Calculated properties

Calculations on LaSb (space group P4/mmm) with SCAN+rVV10 yield a volume of 29.8 Å³/atom. In the lab, LaSb (Fm-3m) shows a volume of 33.93 Å³/atom (diffraction).
With DFT-PBEsol, we obtain for orthorhombic ordered YCo₂Si₀.₅Ge₀.₅ (space group Amm2) (AFM, alternating (100) planes) a volume of 15.2 Å³/atom.